DFT results

With PBEsol, we obtain for Al2Ga3InN6 (P3m1) a calculated electronic band gap of 1.02 eV.
Calculations on Ge3SiO8 (Immm) (-2.4% uniaxial strain along [100]) with LDA yield a calculated electronic band gap of 2.94 eV.
Calculations on Al3Ga2In2Sb7 (I-4m2) with PBE0 yield a calculated electronic band gap of 1.64 eV.
Calculations on BiNaF4 (R-3m) with GW (G₀W₀@PBE) yield a calculated electronic band gap of 7.01 eV.
With HSE06, we obtain for WSnO5 (Pm) (-0.8% biaxial strain in the (001) plane) a calculated electronic band gap of 1.89 eV.
With HSE06@PBE, we obtain for GaIn3Se3S (P3m1) (+1.2% biaxial strain in the (0001) plane) a calculated electronic band gap of 0.76 eV.
Calculations on WHfCN (P3m1) (+1% uniaxial strain along [0001]) with PBEsol yield a calculated electronic band gap of 0.00 eV.
With PBEsol, we obtain for Os2TiHfAs2 (Amm2) (+1% biaxial strain in the (100) plane, other dimensions held) a calculated electronic band gap of 0.00 eV.
With GW (G₀W₀@PBE), we obtain for LaNaAsI (P4/mmm) a calculated electronic band gap of 0.26 eV.
Calculations on MnP-type PtGe (Pnma) with PBEsol yield a calculated electronic band gap of 0.00 eV. In experiments on PtGe (Pnma), the band gap is 0 eV (a metal, no gap).
Calculations on Cu2Ag2SeTe (P4mm) with PBEsol yield a calculated electronic band gap of 0.00 eV.
Calculations on rutile TiO2 with GW (G₀W₀@PBE) yield a calculated electronic band gap of 3.15 eV. In experiments on it, the band gap is 3.0 eV (rutile, bulk).
Calculations on an atomically thin sheet of InBiTe3 with HSE03 yield a calculated electronic band gap of 0.00 eV.
Calculations on Sn3Ge3N8 (Pm) (+2% biaxial strain in the (001) plane) with PBEsol yield a calculated electronic band gap of 0.72 eV.
With HSE06, we obtain for VBiPb2O6 (P4/mmm) (at 6 GPa) (remark: not the ground state) a calculated electronic band gap of 0.00 eV.
Calculations on ScB2N3 (P3m1) with PBE yield a calculated electronic band gap of 1.37 eV.
With PBE, we obtain for Ni2Mo3Si10 (I4/mmm) a calculated electronic band gap of 0.00 eV.
With LAK, we obtain for InAlN2 (Pna21) a calculated electronic band gap of 2.41 eV. In experiments on Al0.5In0.5N (alloy, wurtzite, P63mc), the optical gap is 2.56 eV (film, sputtered on sapphire, degenerate n-type 10^20-10^21 cm-3, Burstein-Moss shifted).
Calculations on an atomically thin sheet of BO2N (+1% uniaxial strain in its plane, at right angles to a shortest lattice vector) with PBE0@PBE yield a calculated electronic band gap of 3.24 eV.
Calculations on InI (F-43m) with PBEsol yield a calculated electronic band gap of 1.86 eV.
With MS2, we obtain for an atomically thin sheet of I a calculated electronic band gap of 0.00 eV.
With HSE06@PBE, we obtain for Ga2InN3 (I-4m2) a calculated electronic band gap of 1.79 eV.
With PBE, we obtain for VCsBr3 (P63/mmc) (+4.5% biaxial strain in the (10-10) plane) (remark: not the ground state) a calculated electronic band gap of 0.99 eV.
With r2SCAN, we obtain for NiPdCoRu (Pmmm) a calculated electronic band gap of 0.00 eV.